Calculated properties

Measurements on unstrained CdS (F-43m) find a volume of 24.81 Å³/atom (diffraction). When cubic CdS (space group F-43m) (+1.5% biaxial strain in the (111) plane) is calculated with Stillinger-Weber (force field), the V/N is 25.4 Å^3/atom.
We ran PET-OMAD-S (machine-learned potential) on tetragonal PbHg$_{2}$S$_{2}$Se (space group I-4m2) and found that its V/N is 29.4 Å^3/atom.
When Cu₂AsBr (space group P3m1) (under uniaxial strain of +3% in the [112̄0] direction) is calculated with PBE, the V/N is 21.3 Å^3/atom.
When rhombohedral ZrSc$_{2}$PbO$_{6}$ (space group R32) is calculated with PBE, the V/N is 13.2 Å^3/atom.
Measurements on ZrN (Fm-3m) find a volume of 11.99 Å³/atom (diffraction). When rocksalt ZrN is calculated with RPBE, the V/N is 12.2 Å^3/atom.
In experiments on TiPbO3 (P4mm) at ambient pressure, the volume is 12.63 Å³/atom (diffraction). When cubic perovskite TiPbO$_{3}$ (at 2.5 GPa) is calculated with PBE, the V/N is 12.3 Å^3/atom.
When Ta5CN4 (space group R-3m) (at 1.5 GPa) is calculated with SevenNet-l3i5 (machine-learned potential), the V/N is 10.8 Å^3/atom.
We ran PBEsol on BeSnP2 (space group I-42d) and found that its V/N is 19.5 Å^3/atom.
When monoclinic NiCrB$_{8}$ (space group C2/m) is calculated with PET-OMat-S (machine-learned potential), the V/N is 7.5 Å^3/atom.
When SrNbSbS6 (space group P312) (-3% uniaxial strain along [0001]) is calculated with LDA, the V/N is 23.7 Å^3/atom.
When cubic InAg$_{2}$Au (space group Fm-3m) is calculated with MACE-MPA-0 (machine-learned potential), the V/N is 19.0 Å^3/atom.
When monoclinic GeSi$_{3}$O$_{8}$ (space group C2) (+2.4% biaxial strain in the (001) plane) is calculated with PBEsol, the V/N is 15.6 Å^3/atom.
We ran PBEsol on monoclinic Co$_{2}$Fe$_{2}$BC (space group Pm) and found that its V/N is 9.2 Å^3/atom.
In experiments on Mn2Y2O7 (Fd-3m), the volume is 11.06 Å³/atom (298 K, diffraction). We ran PBEsol on pyrochlore Mn$_{2}$Y$_{2}$O$_{7}$ (spins alternating (001) planes) and found that its V/N is 10.9 Å^3/atom.
When tetragonal NbRhBa$_{3}$O$_{7}$ (space group I4mm) (+1.2% biaxial strain in the (100) plane) is calculated with MACE-MPA-0 (machine-learned potential), the V/N is 15.8 Å^3/atom.
We ran PBEsol on rhombohedral NiCoFe$_{3}$ (space group R3m) (at 1.5 GPa) and found that its V/N is 10.5 Å^3/atom.
We ran bond-order (force field) on trigonal ZnCdTe$_{2}$ (space group P3m1) (at 6 GPa) and found that its V/N is 27.5 Å^3/atom.
When rhombohedral TaAu$_{3}$Se$_{3}$S (space group R3m) is calculated with PBE, the V/N is 28.4 Å^3/atom.
Measurements on H3AlO3 (P21/c) find a volume of 7.54 Å³/atom (diffraction). We ran PBE+D3(BJ) on delta-H$_{3}$AlO$_{3}$ and found that its V/N is 6.7 Å^3/atom.
We ran LDA on trigonal WSnSeTe$_{3}$ (space group P3m1) and found that its V/N is 26.1 Å^3/atom.
When BaB6 (Pm-3m) is measured, the volume is 11.11 Å³/atom (diffraction). When BaB6 (space group Pm-3m) is calculated with PBE, the V/N is 11.2 Å^3/atom.
When unstrained WNa2O4 (Fd-3m) is measured, the volume is 13.59 Å³/atom (298 K, diffraction). We ran PBE on cubic WNa$_{2}$O$_{4}$ (+0.8% biaxial strain in the (001) plane) and found that its V/N is 14.3 Å^3/atom.
We ran LDA on tetragonal SnSrF$_{4}$ (space group P4/nmm) and found that its V/N is 14.7 Å^3/atom.
When Ge2BiSbTe5 (space group P1) is calculated with SevenNet-l3i5 (machine-learned potential), the V/N is 33.3 Å^3/atom.
Experiment gives Al2O3 (R-3c) at ambient pressure a volume of 8.47 Å³/atom (diffraction). We ran PET-MAD-S 1.6 (machine-learned potential) on α-Al$_{2}$O$_{3}$ (at 15 GPa) and found that its V/N is 8.1 Å^3/atom.
When monoclinic Ti$_{3}$HfO$_{8}$ (space group P2/m) (-0.5% biaxial strain in the (001) plane) is calculated with GFN1-xTB (tight binding), the V/N is 9.7 Å^3/atom.
When trigonal Lu$_{2}$O$_{2}$S (space group P-3m1) is calculated with r2SCAN, the V/N is 15.5 Å^3/atom.
When trigonal AlGaP$_{2}$ (space group P3m1) (+2.4% biaxial strain in the (11-20) plane) is calculated with LDA, the V/N is 20.6 Å^3/atom.
When trigonal Zr$_{3}$CN$_{2}$ (space group P-3m1) (+0.75% biaxial strain in the (11-20) plane) is calculated with PBEsol, the V/N is 12.2 Å^3/atom.
We ran SevenNet-0 (machine-learned potential) on rhombohedral AlY$_{3}$O$_{6}$ (space group R3) and found that its V/N is 13.1 Å^3/atom.
We ran SevenNet-l3i5 (machine-learned potential) on tetragonal TiZrNbHfO$_{8}$ (space group I-4) and found that its V/N is 11.3 Å^3/atom.
When MoSSe (space group Cm) (+1.5% biaxial strain in the (100) plane) is calculated with PBE+D3(BJ), the V/N is 19.0 Å^3/atom.